{"formula": "cubic ordered Na0.75Li0.25F", "sg": "Pm-3m", "xc": "PET-OMat-S+D3(BJ) (machine-learned potential)", "volume per atom [Å³ per atom]": 11}
{"formula": "monoclinic ordered AlP0.5Sb0.5", "sg": "Cm", "xc": "DFT-PBE", "volume per atom [Å³ per atom]": 25}
{"formula": "delta-SnAu", "xc": "DFT-PBE", "volume per atom [Å³ per atom]": 24, "lab value": "volume 22.35 Å³/atom (diffraction)"}
{"formula": "hexagonal YMg4Ba", "sg": "P-6m2", "xc": "PET-MAD-S 1.6 (machine-learned potential)", "volume per atom [Å³ per atom]": 30}
{"formula": "NiAs-type BiPt", "sg": "P6_3/mmc", "xc": "DFT (LDA)", "volume per atom [Å³ per atom]": 22, "lab value": "volume 22.13 Å³/atom (diffraction)"}
{"formula": "orthorhombic SrI2", "sg": "Pnma", "xc": "DFT-PBE", "volume per atom [Å³ per atom]": 45, "lab value": "volume 42.38 Å³/atom (diffraction)"}
{"formula": "monoclinic GeSi2", "sg": "C2/m", "xc": "DFT-PBE", "volume per atom [Å³ per atom]": 22}
{"formula": "monoclinic Ta3TiO8", "sg": "P2/m", "xc": "DFT-PBEsol", "volume per atom [Å³ per atom]": 11}